Formula	Space group	Case	Method	Remark	Result	measured
MgO	Fm-3m	-	DFT-PBEsol	-	E_f -2.77 eV/atom	formation enthalpy -601.6 kJ/mol
Ga3AlN4	Cm	(010) surface, 6.3 Å film	DFT (LDA)	-	E_vac − E_CBM 3.97 eV	-
ZrSe2 (100)	Pca2_1	6.7 Å thick	HSE06@PBE	-	E_vac − E_CBM 2.86 eV	ZrSe2 (P-3m1): electron affinity 5.02 eV ((001) face, photoemission threshold minus known band gap)
TaMoS4	P-6m2	bismuth-for-molybdenum substitution (Bi_Mo), site fraction 1/4	rSCAN	-	near-Fermi-level density of states (DOS, window half-width ≈ 0.4 eV) 0.460 states/eV per atom	-
AuSb2	Pa-3	neutral Au-on-Sb antisite, 24-atom cell	DFT-PBE	-	mean outward relaxation of the nearest neighbours around the defect -0.033 Å; maximum change in position of a host atom 0.254 Å	-
GaAlGeO5	Pc	cadmium-for-gallium substitution (Cd_Ga) (6-fold site), site fraction 1/4	DFT-PBE	-	lattice parameter along the a axis 5.895 Å; cell parameter along the b axis 8.263 Å; length of lattice vector c 10.26 Å; mean dopant–neighbour distance over the 6 closest atoms 2.233 Å; relative variation of the volume per atom 4.035 %	-
KF	-	(110)-oriented film, with a thickness of about 11 Å	DFT-PBEsol	-	E_vac − E_CBM 0.83 eV	-
C49 TiSi2 (100)	Cmcm	7.0 Å thick	DFT (LDA)	-	workfunction 4.46 eV	TiSi2 (Fddd): work function 4 eV
ordered Al0.25Ga0.75F3	Im-3m	-	DFT-PBEsol	doubtful	hole effective mass (harmonic mean over directions) 3.237 m0	-
LaAu	Cmcm	(010) surface, 5.7 Å film	DFT (r2SCAN)	-	specific surface energy 0.77 J/m²	-
Al3InN4	C2/m	-	DFT-PBEsol	-	density 5.591 g/cm3; average distance from each atom to its closest neighbor 2.078 Å; average distance from Al to its 6 nearest neighbors 2.060 Å	-
MgTa2O6 (100)	P4_2/mnm	4.8 Å thick	DFT-PBE	-	specific surface energy 0.97 J/m²	-
TiTe2	R3m	-	DFT (r2SCAN)	-	calculated VBM–CBM gap 0.00 eV	TiTe2 (P-3m1): band gap 0 eV (metallic, no gap)
MoSBr (001)	F-43m	5.0 Å thick	DFT-PBE	-	average distance from each atom to its closest neighbor 2.462 Å; slab thickness d between the centres of the outermost atoms 2.798 Å; minimum interatomic distance 2.336 Å	-
NiCu2 (100)	Immm	6.2 Å thick	DFT-PBEsol	-	average distance from each atom to its closest neighbor 2.417 Å; slab thickness d between the centres of the outermost atoms 4.898 Å; minimum interatomic distance 2.344 Å	-
Pb2AlNbO6	P4/mmm	neutral O vacancy (next to 1 Al and 1 Nb), 30-atom cell, from the pure elements	SevenNet-l3i5+D3(BJ) (machine-learned potential)	-	formation energy 4.66 eV	-
NiCuAl2 (110)	P4/mmm	8.3 Å thick	DFT-PBE	-	average distance from each atom to its closest neighbor 2.493 Å; slab thickness d between the centres of the outermost atoms 6.377 Å; minimum interatomic distance 2.412 Å	-
ordered Hf0.25Ti0.75O2	Amm2	fluorine-for-oxygen substitution (F_O) (site 5 of 6), dopant: F, 12.5%	LAK	-	total spin moment ms of the cell 1 Bohr magnetons; maximum local spin moment 0.450 Bohr magnetons	-
BaSrCd4As4	P-3m1	neutral antisite barium on the cadmium sublattice (Ba_Cd) (site 1 of 2), cell size N_atoms = 30	HSE06@PBE	-	calculated largest Eg near the Fermi energy 0.903 eV; calculated energy separation between the highest filled and lowest empty states 0.903 eV	-
monoclinic ZrO2 (010)	-	5.2 Å thick	DFT-PBE	-	IP 3.87 eV	-
SnGeO4	Immm	-	MACE-MPA-0 (machine-learned potential)	-	average volume per atom 11.2 Å3/atom	-
WSi3C4	P3m1	-	PET-MAD-S 1.6 (machine-learned potential)	-	Hill-averaged shear modulus GH 104.6 GPa; E_Hill 271.1 GPa; second-order elastic constant C11 407.4 GPa; second-order elastic constant C12 130.3 GPa; second-order elastic constant C13 101.2 GPa; second-order elastic constant C33 515.8 GPa	-
BaSrHfZrO6	P4/nmm	-	DFT-PBEsol	-	density 6.885 g/cm3; average distance from each atom to its closest neighbor 2.232 Å; lattice parameter along the a axis 5.863 Å; length of lattice vector c 8.290 Å; average distance from Hf to its 6 nearest neighbors 2.066 Å; average distance from Zr to its 6 nearest neighbors 2.079 Å	-
C15 YIr2	Fd-3m	-	WC	doubtful: the average over energy may be far from the value at the Fermi level itself, and can even change the other way	near-Fermi-level density of states (DOS, window half-width ≈ 0.4 eV) 0.755 states/eV per atom	-